First-principles data

Compound & Symmetry & Case & observed & Functional & Remark & top zone-centre optical mode [cm⁻¹] \\
\hline
Zn3S2Se & P3m1 & +3.6% biaxial strain in the (0001) plane, other dimensions held & - & DFT-PBEsol & without LO-TO splitting & 313 \\
nickel monoboride & Cmcm, no. 63 & - & - & r2SCAN+rVV10 & without LO-TO splitting & 798 \\
Cu2AlGaO4 & P-3m1 & - & - & MACE-MPA-0 (machine-learned potential) & without LO-TO splitting & 724 \\
rocksalt nickel monoxide & - & - & highest zone-centre phonon = 399 cm⁻¹ (at room temperature, by infrared reflectivity, on a single crystal) & DFT-r2SCAN & doubtful; without LO-TO splitting & 404 \\
B3 aluminium antimonide & - & - & highest zone-centre phonon = 319 cm⁻¹ (infrared reststrahlen reflectivity) & DFT-r2SCAN & without LO-TO splitting & 315 \\
VN & F-43m & - & - & DFT (LDA) & without LO-TO splitting & 572 \\
CuTa & Pm$\bar{3}$m, no. 221 & - & - & DFT-PBEsol & without LO-TO splitting & 150 \\
FePtNi$_2$ & P2/m, no. 10 & - & - & EAM (force field) & without LO-TO splitting & 287 \\